First-principles data

## CdCu2GeTe3Se in Cm, no. 8
r²SCAN+rVV10 results
root-mean-square displacement of selenium atoms along a at 298 K: 0.106 Å
r.m.s. amplitude of vibration of selenium parallel to the b axis at 298 K: 0.112 Å
rms displacement of Se along c at 298 K: 0.102 Å

## M'-type GdTaO4 (001) on top of orthorhombic Bi2GeO5 (100)
r²SCAN+rVV10 with HSE06 band edges results
remark: 4f levels left out; this method missed its lab check
valence-band edge of the film above that of the substrate: -0.09 eV
conduction-band edge of the film above that of the substrate: 2.08 eV

## IrZn4Ga in C2/c
DFT (r2SCAN) results
EFG tensor eigenvalue V_zz for Ir: 7.99 ×10²¹ V/m²
η_Q(Ir): 0.19
Ir quadrupolar coupling constant C_Q (absolute value): 158 MHz
Ir NQR frequency ν_NQR (highest line): 79.3 MHz

## tetragonal Pb2ZrTiO6 (100) [perovskite (110)]/orthorhombic LaLuO3 (100) stack
r²SCAN+rVV10 results
work of separation per unit area: 2.53 J/m^2
potential step due to the interface dipole: -0.41 eV

## half-Heusler NiTiSb
revTPSS results
mean atomic volume: 17 Å³/atom
experimental value: volume = 16.87 Å³/atom (diffraction)

## Pt2Ge in I4/mmm, no. 139
DFT (r2SCAN) results
EFG tensor eigenvalue V_zz for Pt: 14.9 ×10²¹ V/m²
η_Q(Pt): 0.00

## GaN–a-Ti0.7Nd0.3O1.85 interface
DFT (r2SCAN) results
remark: a learned potential made the glass
insulator mass density ρ: 4.556 g/cc
optical permittivity of the dielectric: 4.416

## AuAgPdFe in P4mm, no. 99, 197Au Mössbauer spectrum
DFT (r2SCAN) results
QS(Au): 0.48 mm/s
EFG tensor eigenvalue V_zz for Au: 4.50 ×10²¹ V/m²
η_Q(Au): 0.00

## IrZr2Si2 in P4/mbm, no. 127
DFT (r2SCAN) results
EFG tensor eigenvalue V_zz for Ir: -9.06 ×10²¹ V/m²
η_Q(Ir): 0.00

## Sn3TiO8 in Immm, no. 71, Ti_i, growth conditions most conducive to defect formation
r²SCAN with HSE06 band edges results
remark: further charges may be stable
defect formation energy ΔH_D,q (q = +2, E_F = E_V): -1.80 eV

## AgLa3O in Cmcm, no. 63
r²SCAN+rVV10 results
DOS(E_F): 0.63 per eV per atom
γ_bare: 7.45 mJ/(mol K²)

## Ba8SnGe2 in C2/m
DFT (r2SCAN) results
EFG tensor eigenvalue V_zz for Sn: 6.62 ×10²¹ V/m²
η_Q(Sn): 0.03
EFG tensor eigenvalue V_zz for Ge: 1.71 ×10²¹ V/m²
η_Q(Ge): 0.52
Ge quadrupolar coupling constant C_Q (absolute value): 8.10 MHz
Ge NQR frequency ν_NQR (highest line): 1.32 MHz

## SnIrRhSc in I-4m2, no. 119, 193Ir Mössbauer spectrum
DFT (r2SCAN) results
isomeric shift of iridium referred to Ir metal: -0.29 mm/s
QS(Ir): 1.24 mm/s
EFG tensor eigenvalue V_zz for Ir: 8.03 ×10²¹ V/m²
η_Q(Ir): 0.00

## GaAu2Mg5 in Pbam, no. 55, 197Au Mössbauer spectrum
DFT (r2SCAN) results
QS(Au): -0.69 mm/s
EFG tensor eigenvalue V_zz for Au: -5.88 ×10²¹ V/m²
η_Q(Au): 0.79

## magnesium boron nitride in P4/mmm, no. 123, O_N, 1c site at fractional coordinates (0.5, 0.5, 0), growth optimized for forming this defect
r²SCAN with HSE06 band edges results
defect formation energy ΔH_D,q (q = 0, E_F = E_V): -0.02 eV

## C49 ZrSi2 (010)/PbFCl-type LaSF (001) stack
r²SCAN+rVV10 results
potential step due to the interface dipole: -0.40 eV